According to rev-vdW-DF2, TiHfSi2S8 [I-4m2, tetragonal] (-0.75% uniaxial deformation along [100]) has an energy relative to the unstrained structure of 0.536 meV per atom and a stress along the uniaxial loading direction (positive for tension) of -1.053 GPa.
According to PET-OMAD-S (machine-learned potential), Ca4TeSeF4 [Cmmm, orthorhombic] (under biaxial strain of +3% in the (001) plane) (remark: without LO-TO splitting) has an ω_max(Γ) of 376 1/cm.
At the r2SCAN level, Al4NbZr [F-43m, cubic] shows an average DOS within approximately ±0.2 eV of the Fermi level of 0.360 states/eV per atom.
According to PBEsol, AuTa [P4/nmm, tetragonal] has a mass density of 18.22 g cm⁻³, an average nearest-neighbor distance of 2.859 angstrom, a lattice parameter a of 2.859 angstrom, a cell parameter along the c axis of 8.427 angstrom and a mean distance d_avg of the 12 nearest atoms from the Ta site of 2.904 angstrom.
According to PBEsol, Cd3PbSe4 [Pm-3m] (remark: doubtful: the cell and its end members may not have kept one structure) has a mixing energy relative to PbSe and CdSe in the Fm-3m structure of 34.77 meV per atom.
At the HSE06 level, Sr4GeSe5 [I4] (on the lattice of Ca4GeSe5) shows a theoretical min. direct gap of 2.817 eV.
According to PBEsol, Ti2BiNaO6 [Imm2, orthorhombic] (using the NaBiHf2O6 cell parameters) has a theoretical band gap of 2.6 eV. As measured, unstrained Bi0.5Na0.5TiO3 (rhombohedral perovskite, R3c) has a band gap of 3.07 eV (powder, UV-vis absorption).
According to PBEsol, GaNi4Ti [Cmmm, orthorhombic] has a softest optical mode frequency at q = 0 (negative if unstable) of -69.44 1/cm.
According to Hartree-Fock+SOC, MgGeP2 [I-42d] (at 1.5 GPa) has an average volume per atom of 22 Å³/atom.
According to PET-OMat-S (machine-learned potential), Hf2La4Ca2ON [I4/mmm, tetragonal] (remark: without LO-TO splitting) has an ω_max(Γ) of 406 1/cm.
According to LAK, Sn2Nb3Hf [Amm2, orthorhombic] has an average DOS within approximately ±0.2 eV of the Fermi level of 0.635 states/eV per atom.
At the DD-RSH-CAM level, PdCsO6Br [P312, trigonal] (using the CsPdO6I cell parameters) shows a theoretical min. direct gap of 4.434 eV.
At the r2SCAN+D4 level, AlAgS2 [P63/mmc, hexagonal] shows a theoretical min. direct gap of 2.244 eV. Measurements on AlAgS2 (I-42d) find a band gap of 3.13 eV (single crystal, room-temperature gap).
At the SOGGA level, Hg5SSeTe3 [R3m] shows an average volume per atom of 31 Å³/atom.
According to PET-OMAD-S+D3(BJ) (machine-learned potential), ScCsS2 [P63/mmc, hexagonal] (remark: without LO-TO splitting) has an ω_max(Γ) of 374 1/cm.
According to PBEsol, CrB-type YGe [Cmcm] (-0.8% biaxial strain in the (001) plane) has an average volume per atom of 22 Å³/atom.
At the HSE06 level, Cu3CdZn2Te6 [P3m1] shows an average DOS within approximately ±0.4 eV of the Fermi level of 0.396 states/eV per atom.
At the r2SCAN level, Cd2BeS2Se [Imm2, orthorhombic] shows an average volume per atom of 22 Å³/atom.
According to vdW-DF3-opt1, sphalerite (ZnS) has an average volume per atom of 19 Å³/atom. As measured, it has a volume of 19.84 Å³/atom (diffraction).
According to MS-PBEl, PtCo [P4/nmm, tetragonal] (using the RuPt cell parameters) has an average DOS within approximately ±0.2 eV of the Fermi level of 0.830 states/eV per atom, a Fermi-surface average of v_F of 4.098 10⁵ m/s, a spin polarization near E_F of -52.00 % and a maximum atom-resolved spin moment of 2.065 μB. In experiments on unstrained PtCo (P4/mmm), the ordered moment is 1.7 μB (powder, for Co, neutron diffraction).
According to AM05, InSr3O [Pm-3m, cubic] (under biaxial strain of +1% in the (001) plane) has an average volume per atom of 28 Å³/atom.
At the PBEsol level, Zn4BeS3Te2 [R3m, rhombohedral] (under biaxial strain of +1% in the (10-10) plane) shows an energy relative to the unstrained structure of 1.588 meV per atom and a mean biaxial stress (tension positive) of 1.172 GPa.
According to PBEsol, scheelite WCaO4 (remark: without LO-TO splitting) has an ω_max(Γ) of 906 1/cm. Measurements on it find a highest zone-centre phonon of 910 cm⁻¹ (spontaneous Raman).
According to PET-MAD-S 1.6 (machine-learned potential), CdHg3Zn2Te6 [P3m1] (remark: without LO-TO splitting) has an ω_max(Γ) of 186 1/cm.
At the r2SCAN+SOC level, Hg4SiGe3Te4 [P3m1, trigonal] (under biaxial strain of -2.25% in the (0001) plane) shows an average volume per atom of 27 Å³/atom.
At the PBEsol0 level, NaCuHgSiSSe3 [P1] shows a theoretical band gap of 2.1 eV.
At the PET-OMat-S (machine-learned potential) level, Fe2Ba3S6 [I4/mmm, tetragonal] (remark: not the ground state) shows a softest optical mode frequency at q = 0 (negative if unstable) of 38.03 1/cm.
According to vdW-DF3-opt2, Al6P2AsSb3 [P3m1, trigonal] (under biaxial strain of +1.5% in the (11-20) plane) has an energy relative to the unstrained structure of 4.538 meV per atom and a mean biaxial stress (tension positive) of 1.909 GPa.
According to HSE06, WLiRbO4 [I-4, tetragonal] (-2.4% uniaxial deformation along [001]) has an average volume per atom of 19 Å³/atom.
At the r2SCAN level, ScLaRb2S4 [P-3m1, trigonal] (using the Rb2YScS4 cell parameters) shows a total (electronic + ionic) dielectric constant of 12.
At the PBEsol level, Sr2Ge3Al5 [P-4m2, tetragonal] shows a softest optical mode frequency at q = 0 (negative if unstable) of 57.94 1/cm, an ab-plane electron-phonon resistivity at 300 K of 30.48 uOhm cm, a c-axis resistivity due to electron-phonon scattering at 300 K of 159.0 uOhm cm, a λ_ep of 0.924 and a mean free path of electrons at 300 K of 3.919 nm.
At the r2SCAN level, CdZn3Be2Se2Te4 [C2, monoclinic] (+1% uniaxial deformation along [100]) shows an average volume per atom of 26 Å³/atom.